1. MnCuF4 (space group Cmmm, No. 65): DFT (LDA) density of states N(E) averaged over approximately EF ± 0.2 eV 0.438 states/eV per atom, degree of spin polarisation around EF 99.99 %, largest on-site spin moment 4.022 μB
2. Cr2Se3 (space group R-3, No. 148), +2.25% strain along [0001], no Poisson relaxation: DFT-PBEsol density of states N(E) averaged over approximately EF ± 0.2 eV 0.153 states/eV per atom, largest on-site spin moment 2.564 μB, E_strained − E_unstrained 2.352 meV atom⁻¹, σ (uniaxial, tension positive) 1.893 GPa [observed: unstrained Cr2Se3 (R-3): ordered moment = 2.6 μB (for Cr, 6.5 K, quoted from the magnetic structure study of Adachi et al.)]
3. Hf3Ir (space group P63/mmc), at 5 GPa: PW91 density of states N(E) averaged over approximately EF ± 0.2 eV 1.086 states/eV per atom
4. A15 Zr3Au (space group Pm-3n, No. 223): RPBE density of states N(E) averaged over approximately EF ± 0.2 eV 1.083 states/eV per atom
5. FeCuSi4 (space group R-3m, No. 166): DFT-PBEsol density of states N(E) averaged over approximately EF ± 0.2 eV 0.345 states/eV per atom
6. CaSnBi2 (space group P4/mmm): AM05 density of states N(E) averaged over approximately EF ± 0.2 eV 0.536 states/eV per atom
7. PdNi3Ag2Sn2 (space group Pm, No. 6), (010)-plane biaxial strain: -0.75%: revPBE density of states N(E) averaged over approximately EF ± 0.2 eV 0.627 states/eV per atom, E_strained − E_unstrained 0.898 meV atom⁻¹, average of the two in-plane principal stresses (tension taken as positive) -1.152 GPa
8. ReSTe (space group R3m, No. 160): PBE+D3(BJ) density of states N(E) averaged over approximately EF ± 0.2 eV 0.740 states/eV per atom, mean Fermi velocity ⟨vF⟩ 3.249 10⁵ m/s